DFT results

[r²SCAN] Cu7Te4 (space group P-3m1): volume = 19.7 Å³/atom; vs experimental value: Cu7Te4 (P3m1): volume 19.49 Å³/atom (diffraction)
[r²SCAN] GdTc4Ge2 (space group Cmmm): volume = 17.2 Å³/atom
[r²SCAN] Ti5Co6Zn (space group Immm): volume = 13.0 Å³/atom
[r²SCAN] Y5Rh2Zn (space group I4/mcm): volume = 24.5 Å³/atom
[r2SCAN+rVV10] Sr2GaBi4 (space group I4/mmm): volume = 32.8 Å³/atom
[r2SCAN+rVV10] CoPtTe4 (space group P2/m): volume = 23.8 Å³/atom
[r²SCAN] Na3Sc3ZrS8 (space group R-3m): volume = 21.4 Å³/atom
[r2SCAN+rVV10] C18H28CuN6O10 (space group P-1): volume = 8.8 Å³/atom
[r2SCAN+U] ZnSc2VO6 (space group P1): volume = 10.9 Å³/atom
[r²SCAN] Cs2TlZn3F12 (space group R-3m): volume = 16.3 Å³/atom
[r²SCAN] Ag2In (space group C2/c): volume = 18.9 Å³/atom
[r2SCAN+U] BaCu2Ge2O7 (space group Pnma): volume = 13.9 Å³/atom; vs experimental value: volume 13.83 Å³/atom (diffraction)
[r2SCAN+rVV10] C13H16FNO (space group P21): volume = 8.4 Å³/atom
[r²SCAN] Mg2ScTa3N6 (space group C2/m): volume = 10.5 Å³/atom
[r²SCAN] Ba4AgInO (space group Cmcm): volume = 37.2 Å³/atom
[r2SCAN+rVV10] C12H22N2O3S (space group Pc): volume = 8.5 Å³/atom
[r²SCAN] ZrRuSi (space group P-62m): volume = 15.9 Å³/atom; vs experimental value: volume 15.78 Å³/atom (diffraction)
[r²SCAN] barium amide (space group I41/amd): volume = 14.5 Å³/atom
[r2SCAN+rVV10] NaTlZrBr6 (space group P-31c): volume = 33.9 Å³/atom
[r2SCAN+rVV10] C10H8CdN6S2 (space group Cmce): volume = 11.9 Å³/atom
[r²SCAN] Y2Ru2Zn3 (space group C2/m): volume = 18.8 Å³/atom
[r²SCAN] CaLa9Sn2 (space group P4/mmm): volume = 34.4 Å³/atom
[r²SCAN] VMoAl (space group Cmcm): volume = 14.5 Å³/atom
[r²SCAN] LaAg4Ga2 (space group Cmmm): volume = 20.0 Å³/atom
[r²SCAN] ErNiSi2 (space group Cmcm): volume = 15.8 Å³/atom; vs experimental value: volume 15.99 Å³/atom (295 K, diffraction)
[r²SCAN] ScAgGa2 (space group Pnma): volume = 17.5 Å³/atom
[r²SCAN] α-rubidium oxalate: volume = 16.7 Å³/atom; vs experimental value: volume 16.82 Å³/atom (diffraction)
[r²SCAN] Ba2Pd2Sn (space group C2/c): volume = 28.1 Å³/atom
[r²SCAN] Y3Zn4Si4 (space group Immm): volume = 18.3 Å³/atom
[r²SCAN] Mg4Rh7Sb6 (space group Im-3m): volume = 18.1 Å³/atom
[r2SCAN+U] FrLiWO4 (space group I-4): volume = 21.4 Å³/atom
[r2SCAN+rVV10] diphosphorus trisulfide (space group P21/c): volume = 22.6 Å³/atom